Within HSEsol, delta-NbNi3 is found to have an a-axis length of 4.182 Å, a length of lattice vector b of 4.983 Å and a unit-cell edge length c of 4.462 Å. In the lab, NbNi3 (Pmmn) shows a = 4.25, b = 5.11, c = 4.54 Å (diffraction, on the paper's own axes).